DFT results

[vdW-DF-cx] potassium blue bronze (K₃Mo₁₀O₃₀): average volume per atom = 14.2 Å3/atom; vs expt.: volume = 14.08 Å³/atom (diffraction)
[r2SCAN+D4] ilmenite (iron titanium trioxide): unit-cell edge length a = 5.084 Å, c-axis length = 13.729 Å; vs expt.: a = 5.088, c = 14.18 Å (ilmenite, 298 K, neutron diffraction)